{"compound": "InCu7", "space_group": "Fm-3m, No. 225", "system": "Fe_Cu (next to 10 Cu and 2 In), 1 in 28", "method": "DFT-r2SCAN", "remark": "doubtful", "total spin magnetic moment of the cell [Bohr magnetons]": 2.871}
{"compound": "CdSe", "space_group": "P42/mnm", "system": "(001) surface, 10.8 Å film", "method": "DFT-r2SCAN", "EA [eV]": 4.21, "measured": "CdSe (hexagonal, P63mc): electron affinity = 4.95 eV"}
{"compound": "RhTe6I3", "space_group": "R-3c, No. 167", "system": "Ir_Rh, 1 in 4", "method": "MN12-SX", "theoretical widest DOS gap near the Fermi level E_F [eV]": 1.544, "theoretical occupied-unoccupied gap [eV]": 1.544}
{"compound": "MoNb2HfC4", "space_group": "C2/m, No. 12", "method": "DFT-r2SCAN", "average volume per atom [Å³ per atom]": 11.3}
{"compound": "BaSe3", "space_group": "P21212", "method": "DFT-HSE06", "theoretical widest DOS gap near the Fermi level E_F [eV]": 1.212, "theoretical occupied-unoccupied gap [eV]": 1.212, "measured": "BaSe3 (P-421m): band gap = 1.6 eV (powder, optical absorption edge)"}
{"compound": "Ti2PbSrO6", "space_group": "C2/m, No. 12", "system": "neutral V_Ti (site 2 of 2), 40-atom cell", "method": "DFT-HSE06", "theoretical widest DOS gap near the Fermi level E_F [eV]": 2.630, "theoretical occupied-unoccupied gap [eV]": 2.630, "measured": "Pb0.5Sr0.5TiO3 (alloy): optical gap = 3.55 eV (film)"}
{"compound": "BiCuO2", "space_group": "C2/m, No. 12", "system": "(010) surface plane, 3.6 Å film", "method": "r2SCAN+D3(BJ)", "EA [eV]": 2.86}
{"compound": "C3NH5Br", "space_group": "P-1, No. 2", "system": "two-dimensional structure, 2 layers", "method": "DFT (LDA)", "EA [eV]": 3.06}
{"compound": "Cu2AgPd3", "space_group": "P-3m1, No. 164", "method": "DFT-PBEsol", "density of states within about 0.4 eV of the Fermi energy [states/eV per atom]": 0.549}
{"compound": "Au2La3Si4", "space_group": "C2/m, No. 12", "system": "(001) surface plane, 8.3 Å film", "method": "DFT-r2SCAN", "WF [eV]": 3.91}
{"compound": "SnIrZr", "space_group": "P-62c, No. 190", "method": "DFT-PBEsol", "density of states within about 0.4 eV of the Fermi energy [states/eV per atom]": 0.375}
{"compound": "BaCaRuAlO6", "space_group": "F-43m", "method": "DFT-HSE06", "remark": "not the ground state", "theoretical E_gap [eV]": 1.83}
{"compound": "W4NbTiN6", "space_group": "Pmm2, No. 25", "system": "C_N (site 1 of 4), 1 in 12", "method": "DFT-HSE06", "substitutional energy [eV]": 0.09}
{"compound": "GaAgV4C2", "space_group": "P-6m2, No. 187", "method": "DFT-PBEsol", "density of states within about 0.2 eV of the Fermi energy [states/eV per atom]": 0.508, "Voigt–Reuss–Hill shear modulus [GPa]": 103.9, "VRH Young's modulus [GPa]": 262.3, "elastic constant C11 [GPa]": 356.1, "elastic constant C12 [GPa]": 95.61, "elastic constant C13 [GPa]": 109.2}
{"compound": "Ga8Te5S3", "space_group": "P3m1", "method": "r2SCAN+D3(BJ)", "a [angstrom]": 3.901, "unit cell dimension c [angstrom]": 32.76}
{"compound": "Ni4CoFe5", "space_group": "P4/mmm, No. 123", "method": "MEAM (force field)", "Voigt–Reuss–Hill shear modulus [GPa]": 68.20, "VRH Young's modulus [GPa]": 182.3, "elastic constant C11 [GPa]": 332.3, "elastic constant C12 [GPa]": 84.59, "elastic constant C13 [GPa]": 137.5, "elastic constant C33 [GPa]": 291.3}